Computed values

| Formula | Space group | System | measured | Method | Remark | Result |
|---|---|---|---|---|---|---|
| orthorhombic NiCuZn$_2$ | Pmmm | Pd substitutional on Ni (Pd$_{\mathrm{Ni}}$), -2.4% (010) epitaxial strain ({001} in tetragonal indexing), dopant fraction 1/8 | - | SevenNet-0 (machine-learned potential) | - | energy of substitution -0.4 eV |
| S-MgCuAl$_2$ | - | - | volume = 16.55 Å³/atom (diffraction) | PBEsol | - | volume per atom 16 A^3/atom |
| rhombohedral ordered ZnSe$_{0.5}$Te$_{0.5}$ | R3m | neutral Zn vacancy (V$_{\mathrm{Zn}}$) (next to 1 Se and 3 Te), supercell size: 28 atoms | - | LDA | - | maximum local spin moment 0.000 μB |
| tetragonal AgCuIn$_4$ | I422 | Pt substitutional on Ag (Pt$_{\mathrm{Ag}}$), 1-in-4 replacement | - | rSCAN | doubtful: it includes the strain energy of another functional's geometry | energy of substitution -1.5 eV |